{"compound": "CrPt2Cd", "space_group": "P4/mmm, no. 123", "system": "lattice fixed to that of CrPt2Ag", "method": "BEEF-vdW", "magnetic moment [μB per atom]": 0.00}
{"compound": "VPt3", "space_group": "I4/mmm, no. 139", "system": "lattice fixed to that of VAg3", "measured": "unstrained VPt3 (I4/mmm): saturation moment per atom = 0.025 μB (4.2 K, high-field magnetization to 150 kOe)", "method": "r2SCAN-L", "magnetic moment [μB per atom]": 0.27}
{"compound": "ZnNiO2", "space_group": "R3m, no. 160", "system": "90-degree spiral spin configuration", "method": "rev-vdW-DF2+U", "magnetic moment [μB per atom]": 0.00}
{"compound": "NiGeO3", "space_group": "R32, no. 155", "method": "DFT (LDA)", "magnetic moment [μB per atom]": 0.40}
{"compound": "NiNb2O6", "space_group": "Cmmm", "method": "DFT (r2SCAN)", "remark": "not the ground state", "magnetic moment [μB per atom]": 0.22}
{"compound": "Pu2Rh2In", "space_group": "P4/mbm", "method": "hybrid DFT (HSE06)", "magnetic moment [μB per atom]": 2.03}
{"compound": "Mg2MoInO6", "space_group": "R3, no. 146", "system": "biaxially strained by +1% in the (0001) plane", "method": "DFT-PBEsol", "magnetic moment [μB per atom]": 0.10}
{"compound": "BaSc2FeO6", "space_group": "R-3, no. 148", "method": "DFT-PBEsol", "magnetic moment [μB per atom]": 0.20}